CaLa4Ti4O15 (P-3c1): calculated and measured properties

### Static dielectric constant
| source | value | notes |
|---|---|---|
| r²SCAN | 79.8 | calculated |
| PBEsol | 80.4 | calculated |
| measured | 41 | hexagonal perovskite, ceramic, at microwave frequency |

### Band gap
| source | value | notes |
|---|---|---|
| r²SCAN | 3.19 eV | calculated |
| PBEsol | 2.77 eV | calculated |
| measured | 3.79 eV | powder, diffuse reflectance onset |